DFT results

DFT (PBEsol) predicts that Mg2InGa3O8 in R-3m has a unit cell dimension a of 5.976 Å and a unit cell dimension c of 15.00 Å. PET-MAD-S 1.6 (machine-learned potential) gives Li4AgAuF10 in Amm2 a volume per atom of 13.5 A^3/atom. HSE06@PBE gives cubic SrF₂ a calculated VBM–CBM gap of 9.13 eV. PBE+D3 gives a nanosheet of SnCuO₂ in P4mm (2-layer stack) a cleaving energy of 0.49 J/m². SevenNet-0 (machine-learned potential) gives the neutral Va_{O} defect in ZrHfGe₂O₈ in P422 (supercell size: 24 atoms, reference: pure elements) an E_f of 4.22 eV. DFT (PBE) predicts that the (110) surface of fluorite-type CoSi2 in Fm-3m (5.6 Å film) (remark: doubtful: it includes the strain energy of another functional's geometry) has a surface formation energy of 1.75 J/m². PBE0@PBE gives the (101̄0) surface plane of B4 ZnO (11.4 Å thick film) an IP of 7.77 eV. Experiment gives it an ionisation energy of 7.82 eV ((10-10) face). DFT (PBE) predicts that alpha-Sn has a Hill-averaged Poisson ratio of 0.261, a longitudinal wave velocity of the polycrystalline aggregate of 3.419 km/s, a transverse wave speed c_T in a polycrystalline solid of 1.944 km/s and a Θ_D (elastic) of 193.3 K. In experiments on it, the Debye temperature is 210 K (gray). In experiments on Sn (I41/amd), the Poisson's ratio is 0.33 (293 K, annealed), the longitudinal speed of sound is 3320 m/s (298 K, rolled) and the transverse speed of sound is 1.67 km/s (298 K). DFT (PBEsol) gives AlInPSb in R3m a D(E) averaged from about 0.2 eV below to about 0.2 eV above E_F of 0.076 states/eV per atom. PET-OMat-S (machine-learned potential) predicts that Ca₂SrAsBr₃ in P4/mmm has a transverse wave speed c_T in a polycrystalline solid of 2.436 km/s and a Θ_D (elastic) of 252.5 K. DFT (PBE) predicts that the (100) surface of Co2NiSi6 in I4/mmm (3.8 Å film) has a surface formation energy of 1.51 J/m². DFT (PBEsol) gives PdSeS in P2₁/c a volume per atom of 19.7 A^3/atom. DFT (PBE) gives the neutral Va_{Hf} defect in a sheet of HfS₂ (S-rich limit, 36-atom supercell) (remark: doubtful: it includes the strain energy of another functional's geometry) an E_f of 4.32 eV. DFT-LDA gives the Sb_{Ge} defect (site 1 of 4) in GeSi₂ in P3m1 (on 1 of 12 sublattice sites) a unit cell dimension a of 3.882 Å, a unit cell dimension c of 19.06 Å, an average distance from the impurity site to the 4 nearest atoms of 2.564 Å and a ΔV/V (per-atom volumes) of 1.154 %. rSCAN predicts that WTaO₄ in Pmmm (remark: doubtful: it includes the strain energy of another functional's geometry) has an E_f of -2.42 eV/atom. DFT (PBEsol) gives the (110) surface plane of HgBa in Pm3̄m (8.7 Å thick film) a D(E) averaged from about 0.2 eV below to about 0.2 eV above E_F of 0.882 states/eV per atom. DFT (r2SCAN) predicts that the (100) surface plane of Al₄Sr in I4/mmm (13.2 Å thick film) has a work function of 3.65 eV. Experiment gives Al4Sr (body-centred tetragonal, I4/mmm) a work function of 3.05 eV (film, (001) face, UPS secondary electron cutoff). DFT (PBEsol) predicts that Al₃GaSb₃As in Amm2 has a longitudinal wave velocity of the polycrystalline aggregate of 4.630 km/s, a transverse wave speed c_T in a polycrystalline solid of 2.583 km/s and a Θ_D (elastic) of 283.2 K. PET-MAD-S 1.6 (machine-learned potential) predicts that the (100) surface of NaFeAs in P4/nmm (3.9 Å film) has a surface formation energy of 1.08 J/m². r2SCAN+rVV10 predicts that ZrSnS2Se2 in P2/m has a calculated VBM–CBM gap of 0.00 eV. DFT (PBE) gives AlGaO₃ in Cm an average distance between Ga and its 4 nearest neighbours of 1.910 Å. DFT (PBE) gives the Pb_{Sc} defect (site 1 of 2) in AlSc₂Y₂N₅ in Cm (16.7% Pb-doped) a unit cell dimension a of 10.87 Å, a unit-cell parameter b of 3.296 Å, a unit cell dimension c of 8.111 Å, an average distance from the impurity site to the 6 nearest atoms of 2.495 Å and a ΔV/V (per-atom volumes) of 2.286 %. DFT (PBEsol) gives the (100) surface plane of ZnHg₃MgTe₅ in Imm2 (6.8 Å thick film) an EA of 4.01 eV. PET-OMAD-S (machine-learned potential) predicts that the (112̄0) surface plane of InAlYN₃ in P3m1 (8.1 Å thick film) has a surface formation energy of 1.76 J/m².